DFT results

LaOS [Cmce]
functional: r2SCAN+rVV10
B_0: 97 GPa

ScAgAl2 [P4/mmm]
functional: r²SCAN
density: 4.87 g/cm3
ΔE vs. competing phases: 57 meV atom⁻¹
cohesion energy: 3.87 eV per atom
DOS at the Fermi level: 0.42 per eV per atom

Y2NiZn [Amm2]
functional: r²SCAN
magnetic moment: 0.00 μB/atom

magnesium chromate(VI) (MgCrO4) [Cmcm]
functional: HSE06
calculated E_g: 3.78 eV

Rh3In [P6_3/mmc]
functional: linear response in r2SCAN
electron-phonon interaction constant λ: 0.27

chalcopyrite cadmium germanium diphosphide
functional: at 0 K, r2SCAN
max. clamped EO coefficient r_ij: 4.69 pm/V
clamped (n³r/ε)_max with ε along the field: 12.66 pm/V
maximum clamped electro-optic figure of merit n³r: 166.8 pm/V

Sc3N2S [P-3m1], (10-13) slab
functional: r2SCAN+rVV10
WF: 3.00 eV

Ti4Ga5 [I4/mmm]
functional: r²SCAN
density: 6.33 g/cm3
ΔE vs. competing phases: 85 meV atom⁻¹
cohesion energy: 4.08 eV per atom
DOS at the Fermi level: 0.71 per eV per atom

BaNi2P2 [I4/mmm]
functional: r2SCAN with the coupling to phonons
linear specific heat coefficient γ_el (r2SCAN, incl. any SOC correction): 12.74 mJ/(mol K²)

Nb4CrSi3 [I4/mcm]
functional: r2SCAN, Reuss's bound at 300 K
bulk modulus (Reuss bound) at room temperature calculated with r²SCAN: 180.5 GPa

Rb2AuCd [R3m]
functional: vdW-DF3-opt2
heat of formation: -0.19 eV per atom

Ti2NbSb [P4/mmm]
functional: r²SCAN
B_0: 136 GPa

BaAu2GeSe4 [I222], (0 1 0) slab
functional: r²SCAN
E_vac − E_VBM: 5.71 eV

DySbO4 [P-1]
functional: r²SCAN
lattice thermal conductivity along the most conductive direction at room temperature (BTE, r2SCAN): 6.05 W m⁻¹ K⁻¹

InAsSe [Pnma], temperature: 600, bands: hse06, doping: 19
functional: Boltzmann transport with scattering in proportion to the density of states (r2SCAN's bands fitted to HSE06's, with spin-orbit coupling)
Seebeck coefficient at 600 K and an electron concentration of 10¹⁹ cm⁻³ (scattering rate proportional to the DOS): -214 uV/K
Seebeck coefficient at 600 K and a hole concentration of 10¹⁹ cm⁻³ (scattering rate proportional to the DOS): 347 uV/K

La4Bi2Te [I4/mmm]
functional: r2SCAN+rVV10
remark: the magnetic order is undecided
magnetic moment: 0.04 μB/atom

β-NiB4O7
functional: r2SCAN+U
shear modulus G: 148 GPa
E: 368 GPa

Co24Pt5 [I4/m]
functional: r²SCAN
cell volume per atom: 11.7 Å³ per atom

barium triselenide (BaSe3) [P-42_1m]
functional: r²SCAN
r2SCAN phonon thermal conductivity in the a direction at room temperature from Boltzmann transport theory: 1.06 W m⁻¹ K⁻¹
phonon thermal conductivity along b at room temperature from r²SCAN Boltzmann transport calculations: 1.06 W m⁻¹ K⁻¹
r2SCAN BTE lattice thermal conductivity along c at room temperature: 0.96 W m⁻¹ K⁻¹
mean free path above which phonons carry half of the heat at room temperature (Boltzmann transport, r²SCAN): 13.6 nm
r2SCAN-BTE orientationally averaged lattice thermal conductivity at room temperature in the isotopically pure limit: 1.03 W m⁻¹ K⁻¹
proportion of heat-carrying phonon scattering due to four-phonon interactions in an r2SCAN BTE calculation at room temperature: 7.7 %
observed: thermal conductivity = 1.07 W/(m K) (polycrystal, 295 K, total thermal conductivity of a semiconductor)

Cd4SeS3 [Pmn2_1]
functional: HSE06
κ_ph at room temperature along the most thermally conductive direction, from the BTE at the HSE06 level: 11.43 W m⁻¹ K⁻¹

BiZn2VO6 [P-1]
functional: r²SCAN
cell volume per atom: 13.0 Å³ per atom

Zn2Si3O8 [P4_332]
functional: r²SCAN
B_0: 198 GPa

Nd3FeO6 [Cmc2_1]
functional: Boltzmann equation in r2SCAN+U
remark: without scattering by spins
κ_lat anisotropy ratio (max/min) at 600 K from BTE calculations using r2SCAN with a Hubbard U correction: 1.44
lattice thermal conductivity along the least conductive direction at 600 K (BTE, r2SCAN+U): 2.00 W m⁻¹ K⁻¹
average κ_lat (r2SCAN+U, 600 K): 2.37 W m⁻¹ K⁻¹

InGa7Bi8 [F-43m]
functional: HSE06
calculated E_g: 0.00 eV